## Ba2BiTaO6 [R-3], at 6 GPa
DFT-r2SCAN results
calculated direct band gap: 2.799 eV
measured: Ba2BiTaO6 (R-3): band gap 3.2 eV (film, 40 nm, optical absorption)

## orthorhombic Al5Sb3Te3 [Pmm2, orthorhombic], +1.5% biaxial strain in the (001) plane, other dimensions held
DFT-HSE06 results
calculated direct band gap: 1.552 eV
E_strain: 3.793 meV atom⁻¹
mean in-plane stress (negative in compression): 1.299 GPa

## rhombohedral CuAsSeTe [R-3m, rhombohedral]
PET-OMat-S+D3(BJ) (machine-learned potential) results
lowest Γ-point phonon frequency excluding acoustic modes (imaginary reported as negative): 37.77 cm^-1

## Ag4Ge2S4TeSe [Cm], -2% biaxial strain in the (001) plane
LAK results
calculated direct band gap: 1.134 eV

## trigonal SrMgZn2Ga2 [P-3m1, trigonal]
DFT-r2SCAN results
calculated electronic band gap: 0.00 eV

## cubic WRe4Al [F-43m, cubic]
DFT-HSE06 results
lowest Γ-point phonon frequency excluding acoustic modes (imaginary reported as negative): 23.62 cm^-1

## chalcopyrite silver indium selenide [I-42d, tetragonal]
WC results
remark: doubtful: it includes the strain energy of another functional's geometry
formation energy from the elements: -0.37 eV atom⁻¹
measured: formation enthalpy -241.8 kJ/mol

## lithium niobite (LiNbO2), +1.5% uniaxial strain along [1-100]
DFT-PBEsol results
effective mass of electrons: 1.32 m_0